Simulation summary

Ga4AlPSb4 in Imm2, #44, Va_Sb× center (site 2 of 4), 30 atoms per supercell by DFT-r2SCAN => theoretical maximum gap around the Fermi energy 0.445 eV, theoretical E_gap (HOMO-LUMO) 0.000 eV
Pb6S2SeTe3 in C2, neutral Se-on-S antisite (site 1 of 2), 36-atom cell by M11 => theoretical maximum gap around the Fermi energy 5.678 eV, theoretical E_gap (HOMO-LUMO) 5.678 eV
GaAl3AsSb3 in P3m1, #156, Sb_As× center, 32 atoms per supercell by DFT-HSE06 => theoretical maximum gap around the Fermi energy 0.438 eV, theoretical E_gap (HOMO-LUMO) 0.438 eV
Rb4MnBr6 in R-3c, #167 by r²SCAN0 => theoretical maximum gap around the Fermi energy 5.561 eV, theoretical E_gap (HOMO-LUMO) 5.561 eV, maximum site-projected spin moment 4.723 Bohr magnetons
NaCl-type RaO, La_Ra center, 1 out of 16 by DFT-HSE06 => theoretical maximum gap around the Fermi energy 3.061 eV, theoretical E_gap (HOMO-LUMO) 0.000 eV
CaPbSn2O6 in Amm2, #38, Va_O× center (site 2 of 4), 30 atoms per supercell by mBEEF => theoretical maximum gap around the Fermi energy 1.893 eV, theoretical E_gap (HOMO-LUMO) 1.893 eV
CaFeSbO5 in C2/c, #15, Cd_Fe center, 1 out of 4 by DFT-HSE06 => theoretical maximum gap around the Fermi energy 1.587 eV, theoretical E_gap (HOMO-LUMO) 1.587 eV, total magnetization of the cell 6 Bohr magnetons, maximum site-projected spin moment 3.967 Bohr magnetons
CaMgGe in P4/nmm, #129, P_Ge center, 1 out of 8 by r²SCAN+D3(BJ) (remark: doubtful: the moment doesn't fit the electron count, so bands are partly filled on this k-mesh) => theoretical maximum gap around the Fermi energy 0.372 eV, theoretical E_gap (HOMO-LUMO) 0.000 eV
In2GaP3 in Pmm2, neutral In vacancy (site 1 of 3), 24-atom cell by DFT-HSE06 (remark: doubtful: the moment doesn't fit the electron count, so bands are partly filled on this k-mesh) => theoretical maximum gap around the Fermi energy 0.708 eV, theoretical E_gap (HOMO-LUMO) 0.000 eV, total magnetization of the cell 1.5 Bohr magnetons, maximum site-projected spin moment 0.232 Bohr magnetons
LiScTi2O6 in Pmc21, #26, Pb_Li center, 1 out of 4 by HISS => theoretical maximum gap around the Fermi energy 3.029 eV, theoretical E_gap (HOMO-LUMO) 0.000 eV
Ga5P4Sb in Cm, Sn substituting for Ga (site 3 of 5), 1 in 15 by DFT-HSE06 => theoretical maximum gap around the Fermi energy 1.362 eV, theoretical E_gap (HOMO-LUMO) 0.000 eV
ordered Ge0.8Si0.2 in I41/amd, #141, Ge_Si× center, 50 atoms per supercell by B3LYP => theoretical maximum gap around the Fermi energy 1.571 eV, theoretical E_gap (HOMO-LUMO) 1.571 eV; vs experimental value: undoped Ge0.8Si0.2 (alloy, Fd-3m): band gap = 0.86 eV (single crystal)
Cd3Hg2ZnS6 in P3m1, neutral S vacancy (next to 3 Cd and 1 Hg), 48-atom cell by DFT-HSE06 => theoretical maximum gap around the Fermi energy 1.536 eV, theoretical E_gap (HOMO-LUMO) 1.536 eV
3R-InSe, Ni_In center (site 2 of 2), 1 out of 14 by DFT-HSE06 => theoretical maximum gap around the Fermi energy 0.269 eV, theoretical E_gap (HOMO-LUMO) 0.124 eV, maximum site-projected spin moment 1.588 Bohr magnetons; vs experimental value: undoped InSe (γ, R3m): band gap = 1.26 eV (single crystal, 300 K, direct)
ScInGaN3 in C2/m, #12, H_i× center, 24 atoms per supercell by DFT-HSE06 => theoretical maximum gap around the Fermi energy 2.638 eV, theoretical E_gap (HOMO-LUMO) 0.000 eV
Sr2Nb2O7 in C2/m, #12 by DD-r²SCANH => theoretical maximum gap around the Fermi energy 7.343 eV, theoretical E_gap (HOMO-LUMO) 7.343 eV; vs experimental value: Sr2Nb2O7 (phase not stated): band gap = 3.9 eV (indirect, with tail to 3.4 eV, photoelectrolysis quantum efficiency)
Be3Zn3SeTe5 in P3m1, #156, B_Be center (site 1 of 3), 1 out of 9 by PBEsol+D3(BJ) => theoretical maximum gap around the Fermi energy 0.912 eV, theoretical E_gap (HOMO-LUMO) 0.000 eV
Cs4HCl2Br in P2/m, #10 by DD-RSH-CAM => theoretical maximum gap around the Fermi energy 6.189 eV, theoretical E_gap (HOMO-LUMO) 6.189 eV
AgCu2BiF8 in I422, #97, Fe_Cu center, 1 out of 4 by DFT-PBEsol (remark: doubtful: the cell isn't fully relaxed) => theoretical maximum gap around the Fermi energy 1.044 eV, theoretical E_gap (HOMO-LUMO) 0.000 eV
Sr2PtH4 in I4/mmm, #139, Rh_Pt center, 1 out of 5 by DFT-HSE06 (remark: doubtful) => theoretical maximum gap around the Fermi energy 0.742 eV
thortveitite-type Lu2Si2O7, Hf_Lu center, 1 out of 6 by DFT-HSE06 => theoretical maximum gap around the Fermi energy 5.315 eV, theoretical E_gap (HOMO-LUMO) 0.932 eV, total magnetization of the cell 1 Bohr magnetons; vs experimental value: undoped Lu2Si2O7 (C2/m): optical gap = 7.15 eV (10 K, exciton peak in synchrotron VUV luminescence excitation)
Tl3FeCl5 in Fmmm, #69, Mn_Tl center (9-fold site), 1 out of 12 by HSE12s (remark: doubtful) => theoretical maximum gap around the Fermi energy 3.050 eV
NaGaAs in C2/m, #12 by SCAN+rVV10 => theoretical maximum gap around the Fermi energy 0.288 eV, theoretical E_gap (HOMO-LUMO) 0.288 eV
Mg3Cd3S2Te4 in P1, neutral Te-on-Cd antisite (site 1 of 3), 36-atom cell by HISS+SOC => theoretical maximum gap around the Fermi energy 1.996 eV, theoretical E_gap (HOMO-LUMO) 1.996 eV